{"formula": "tetragonal Y2O2Se", "sg": "#139", "case": "pressurized to 6 GPa", "xc": "PBEsol", "calculated band gap Eg [eV]": 2.3}
{"formula": "hexagonal TiS", "sg": "#194", "xc": "PBEsol", "atomic volume [A^3/atom]": 14, "measured": "volume 15.18 Å³/atom (diffraction)"}
{"formula": "tetragonal LaNiAl3", "sg": "#107", "xc": "PBE", "bulk resistivity × MFP, basal plane [10⁻¹⁶ Ω m²]": 13.31, "ρ × λ parallel to the c axis [10⁻¹⁶ Ω m²]": 14.58, "VRH Poisson's ratio": 0.268, "polycrystalline longitudinal elastic wave velocity vl [km s⁻¹]": 5.575, "polycrystalline transverse sound velocity [km s⁻¹]": 3.140, "ΘD (elastic) [K]": 386.9}
{"formula": "orthorhombic In2GaAsSb2", "sg": "#31", "case": "+2.4% uniaxial deformation along [100]", "xc": "PET-OMat-S (machine-learned potential)", "atomic volume [A^3/atom]": 32}
{"formula": "HfN", "sg": "P63/mmc", "xc": "PBEsol", "DOS within ~0.2 eV of EF [states/eV per atom]": 0.373}
{"formula": "HSnPO3", "case": "sheet", "xc": "r2SCAN", "ionization energy [eV]": 6.4}
{"formula": "orthorhombic Cu3TaAs2I2", "sg": "#35", "case": "(010) biaxial strain, ε = +0.75%", "xc": "r2SCAN", "calculated band gap Eg [eV]": 0.6}
{"formula": "GeSi13", "sg": "R3m", "case": "+2% biaxial strain in the (0001) plane, other dimensions held", "xc": "Tersoff (force field)", "E(ε) − E(0) [meV per atom]": 11.53, "direction-averaged in-plane stress σip (positive for tension) [GPa]": 4.382}
{"formula": "monoclinic Ta7WC6Si2", "sg": "#8", "case": "+1.6% uniaxial deformation along [001]", "xc": "MACE-MPA-0 (machine-learned potential)", "E(ε) − E(0) [meV per atom]": 2.304, "uniaxial normal stress (compression negative) [GPa]": 3.638}
{"formula": "Sb2S3", "sg": "Pnma", "case": "-0.75% uniaxial strain along [010]", "xc": "CHGNet 0.3.0+D3(BJ) (machine-learned potential)", "remark": "without LO-TO splitting", "highest Γ-point phonon frequency [1/cm]": 240}
{"formula": "cubic ZnSO4", "sg": "#216", "case": "pressurized to 1.5 GPa", "xc": "PBEsol", "calculated minimum direct band gap [eV]": 4.684}
{"formula": "monoclinic ordered Ge0.25Si0.75", "sg": "#11", "xc": "GFN1-xTB (tight binding)", "remark": "without LO-TO splitting", "highest Γ-point phonon frequency [1/cm]": 444, "measured": "Ge0.25Si0.75 (diamond-type random alloy, Fd-3m): highest zone-centre phonon 502 cm⁻¹ (film, 300 K, Raman scattering)"}
{"formula": "Zr2Ti3N5", "sg": "C2/m", "case": "+2.4% uniaxial strain along [001]", "xc": "PBE", "DOS within ~0.2 eV of EF [states/eV per atom]": 0.429, "E(ε) − E(0) [meV per atom]": 6.456, "uniaxial normal stress (compression negative) [GPa]": 8.184}
{"formula": "hexagonal CoIn2TiN4", "sg": "#187", "xc": "LDA", "remark": "doubtful: it includes the strain energy of another functional's geometry", "formation energy from the elements [eV atom⁻¹]": -0.4}
{"formula": "GaTe", "case": "sheet, on the lattice of GaSe", "xc": "PBE", "remark": "doubtful", "directional harmonic mean hole mass ⟨1/mh*⟩⁻¹ [m0]": 0.175}
{"formula": "wurtzite GaP", "sg": "#186", "xc": "PBE", "Hill shear modulus [GPa]": 50.54, "VRH Young's modulus [GPa]": 124.0, "second-order elastic constant C11 [GPa]": 149.3, "second-order elastic constant C12 [GPa]": 45.85, "second-order elastic constant C13 [GPa]": 29.46, "measured": "GaP (F-43m): shear modulus 56.5 GPa, Young's modulus 140 GPa"}
{"formula": "rhombohedral LiBiO3", "sg": "#167", "xc": "RPBE", "calculated band gap Eg [eV]": 0.8, "measured": "LiBiO3 (Pccn): optical gap 1.7 eV (diffuse reflectance)"}
{"formula": "orthorhombic Ba2SrTi3O9", "sg": "#65", "case": "-1.2% uniaxial deformation along [100]", "xc": "r2SCAN", "electron effective mass m* [m0]": 0.62}
{"formula": "Co2NiAg", "sg": "Pmm2", "xc": "LDA", "DOS within ~0.2 eV of EF [states/eV per atom]": 1.210, "avg. Fermi velocity vF [10⁵ m/s]": 2.290, "spin polarization P close to the Fermi level [%]": -71.06, "maximum local spin moment [μ_B]": 1.649}
{"formula": "rhombohedral ScAlO3", "sg": "#155", "xc": "PBE", "electron effective mass m* [m0]": 1.87}
{"formula": "CoMnSSe", "sg": "R3m", "xc": "PET-OMat-S (machine-learned potential)", "remark": "doubtful", "formation energy from the elements [eV atom⁻¹]": -0.3}
{"formula": "rhombohedral Na2Cl3", "sg": "#167", "xc": "PBE+D3(BJ)", "remark": "doubtful: it includes the strain energy of another functional's geometry", "formation energy from the elements [eV atom⁻¹]": -1.4}
{"formula": "gray selenium (Se)", "case": "(0001) biaxial strain, ε = +0.8%", "xc": "HSE06@PBE", "calculated minimum direct band gap [eV]": 1.183, "measured": "unstrained Se (P3221): smallest direct gap 1.95 eV (at an unstated temperature)"}
{"formula": "rhombohedral Cs2GeCl3I3", "sg": "#160", "xc": "SevenNet-l3i5+D3(BJ) (machine-learned potential)", "Hill shear modulus [GPa]": 4.83, "VRH Young's modulus [GPa]": 12.89, "second-order elastic constant C11 [GPa]": 22.02, "second-order elastic constant C12 [GPa]": 11.16, "second-order elastic constant C13 [GPa]": 7.72, "second-order elastic constant C33 [GPa]": 20.65}
{"formula": "WSSe", "case": "free-standing 2D crystal, uniaxially strained by +1.5% along a shortest lattice vector, transverse dimensions unchanged", "xc": "WC", "remark": "doubtful", "ionization energy [eV]": 5.1}
{"formula": "rhombohedral ordered AlAs0.5Sb0.5", "sg": "#160", "xc": "PBE0", "calculated band gap Eg [eV]": 2.0}
{"formula": "cubic LiLu4AlSe8", "sg": "#216", "case": "(110) biaxial strain, ε = +2.4%", "xc": "PBE", "directional harmonic mean hole mass ⟨1/mh*⟩⁻¹ [m0]": 0.372}
{"formula": "monoclinic HfPtSe4", "sg": "#12", "case": "(100) biaxial strain, ε = -2%", "xc": "r2SCAN+rVV10", "E(ε) − E(0) [meV per atom]": 7.964, "direction-averaged in-plane stress σip (positive for tension) [GPa]": -2.686}
{"formula": "hexagonal CdS", "sg": "#186", "xc": "HSE06@PBE", "calculated band gap Eg [eV]": 2.1, "measured": "CdS (phase not stated): band gap 2.4 eV (bulk crystal)"}
{"formula": "orthorhombic ordered Si0.5Ge0.5NF", "sg": "#65", "xc": "GW (G₀W₀@PBE)", "calculated band gap Eg [eV]": 3.2}
{"formula": "GaAlPSb", "sg": "P3m1", "xc": "GW (G₀W₀@PBE)", "calculated band gap Eg [eV]": 0.8}
{"formula": "trigonal RbAgI2", "sg": "#164", "case": "pressurized to 4 GPa", "xc": "PBEsol", "unit-cell edge length a [angstrom]": 4.303, "c-axis lattice parameter [angstrom]": 7.798, "density ρ [g cm⁻³]": 5.937, "mean NN distance [angstrom]": 3.056, "d_min(Rb–first shell) [angstrom]": 3.405, "longest Rb–neighbour distance in the first coordination sphere [angstrom]": 3.899}